Q: What does r²SCAN give for NbMoN (space group P3m1)?
A: The bulk resistivity at room temperature is 39 uOhm cm.

Q: What does PBEsol give for orthorhombic CuAl3 (space group No. 65)?
A: The bulk resistivity at room temperature is 5 uOhm cm.

In experiments on ScS (Fm-3m), the resistivity is 20 μΩ cm (300 K).
Q: What does r²SCAN give for rock-salt scandium monosulfide (space group No. 225)?
A: The bulk resistivity at room temperature is 34 uOhm cm.

Q: What does PBEsol give for hexagonal NbZr3N4 (space group No. 187)?
A: The bulk resistivity at room temperature is 30 uOhm cm.

Q: What does PBEsol give for LaIr3B2 (space group P6/mmm)?
A: The bulk resistivity at room temperature is 52 uOhm cm.

Task: estimate the PBEsol result for rhombohedral In2PSb (space group No. 166).
Answer: bulk resistivity at room temperature 33 uOhm cm

Measurements on unstrained RuAl (Pm-3m) find a resistivity of 14.3 μΩ cm (polycrystal, 300 K, van der Pauw).
Q: What does PBEsol give for B2 RuAl (space group Pm-3m) (-2% biaxial strain in the (001) plane)?
A: The bulk resistivity at room temperature is 6 uOhm cm.

Task: estimate the PBEsol result for L10 PtZn.
Answer: bulk resistivity at room temperature 3 uOhm cm